Within DFT-HSE06, Mg5BeS3Se3 (P3m1) is found to have a theoretical energy gap of 3.86 eV.
Ir2ZnAl (P4_2/mmc) was studied in DFT-r2SCAN (remark: doubtful), where its density of states within about 0.4 eV of the Fermi energy equals 0.246 states/eV per atom.
Within AM05, SrLa2SnO6 (R3) (R3 order with 62% unlike pairs) (remark: doubtful: a label or description may not fit the structure that was computed) is found to have a theoretical energy gap of 3.73 eV.
W3MoS6Se2 (P3m1) was studied in rVV10, where its Voigt–Reuss–Hill shear modulus equals 36.83 GPa, its Young's modulus (Voigt–Reuss–Hill average) equals 90.98 GPa, its c11 equals 208.6 GPa, its c12 equals 49.25 GPa and its c13 equals 13.13 GPa.
NaAgZnSnS4 (I-4) (+3% biaxial strain in the (100) plane) was studied in DFT-HSE06, where its cell volume per atom equals 24.3 A^3/atom.
BaAl2V2O8 (P-3) (on the lattice of BaAl2Zr2O8) was studied in PBEsol+U, where its maximum site-projected spin moment equals 1.125 μB.
Within PET-OMat-S (machine-learned potential), BaSrMn4O6 (C2/m) (remark: doubtful: it relaxed to a cell whose proportions differ from the given one's by over 8%) is found to have a Voigt–Reuss–Hill shear modulus of 29.78 GPa, a Young's modulus (Voigt–Reuss–Hill average) of 73.73 GPa, a Voigt-Reuss-Hill Poisson ratio ν_VRH of 0.238, a polycrystalline P-wave velocity of 4.227 km s⁻¹, a polycrystalline transverse sound velocity of 2.478 km s⁻¹ and a Debye temperature from elastic constants of 328.6 K.
Within LAK, ScSbS (P4/nmm) (remark: doubtful: the k-mesh, or the interpolation on it, may be too coarse) is found to have a density of states within about 0.2 eV of the Fermi energy of 0.030 states/eV per atom.
C2H6Zn (P2_1/c) (on the lattice of C2H6Cd) was studied in r²SCAN+D3(BJ), where its conduction-band effective mass equals 0.65 m_e.
V4Mo3Co (P4/mmm) was studied in WC, where its density of states within about 0.2 eV of the Fermi energy equals 0.928 states/eV per atom, its spin polarization around the Fermi energy equals 19.05 % and its maximum site-projected spin moment equals 0.857 μB.
Within DFT-PBEsol, NaSrRhF6 (P312) (+0.8% biaxial strain in the (0001) plane) (remark: doubtful) is found to have a conduction-band effective mass of 4.49 m_e.
Within DFT-HSE06, TlAlO2 (Ima2) is found to have a cell volume per atom of 15.1 A^3/atom. When TlAlO2 (R-3m) is measured, the volume is 14.90 Å³/atom (diffraction).
Within DFT-r2SCAN, CoIr3 (Pm-3m) (-2.4% biaxial strain in the (001) plane) is found to have a density of states within about 0.2 eV of the Fermi energy of 1.336 states/eV per atom, a ⟨vF⟩ of 4.188 10⁵ m/s, a strain energy of 31.13 meV atom⁻¹ and a mean biaxial stress (tension positive) of -16.11 GPa.
nickel phosphorus trisulfide (C2/m) (+3% uniaxial strain along [100], other dimensions held) was studied in DFT (LDA) (remark: doubtful: the gap is so narrow that the bands may be inverted), where its direction-averaged hole mass mh (harmonic mean) equals 0.710 m_e.
Within DFT-r2SCAN, HfZrCu2Ga2 (P-6m2) (-1% uniaxial strain along [0001]) is found to have a density of states within about 0.4 eV of the Fermi energy of 0.621 states/eV per atom, a strain energy of 0.678 meV atom⁻¹ and an axial stress under uniaxial loading (tensile positive) of -0.930 GPa.
HfZr4N5 (I4/mmm) (+2.4% biaxial strain in the (001) plane, other dimensions held) was studied in DFT-PBEsol, where its density of states within about 0.2 eV of the Fermi energy equals 0.343 states/eV per atom, its strain energy equals 26.37 meV atom⁻¹ and its mean biaxial stress (tension positive) equals 14.30 GPa.
LaTiNO2 (I212121) (+1% biaxial strain in the (001) plane) was studied in DFT-PBEsol (remark: doubtful), where its direction-averaged hole mass mh (harmonic mean) equals 0.939 m_e.
Within DFT-HSE06, Sr3NbN3 (Cmcm) is found to have a formation energy of -0.95 eV per atom.
CoPd2PtTe6 (R-3) (at 1.5 GPa) was studied in r²SCAN+rVV10, where its density of states within about 0.2 eV of the Fermi energy equals 0.450 states/eV per atom.
Within rVV10, C14H10N4O4 (P-1) is found to have a cell volume per atom of 10.2 A^3/atom. Measurements on C14H10N4O4 (P-1) find a volume of 10.53 Å³/atom (298 K, diffraction).
Within r²SCAN+rVV10, Ge2SiC (R-3m) (at 0.5 GPa) is found to have a density of states within about 0.2 eV of the Fermi energy of 0.190 states/eV per atom.
FePt3Ni12 (P4/mmm) was studied in PBEsol+DMFT, where its theoretical energy gap equals 0.00 eV.
C5H6N4O (P21) was studied in r²SCAN+D3(BJ)-ATM, where its theoretical energy gap equals 2.34 eV.
C2H4N2S2 (P2_1/c) (at 1 GPa) was studied in r²SCAN+D3(BJ) (remark: doubtful), where its direction-averaged hole mass mh (harmonic mean) equals 2.531 m_e.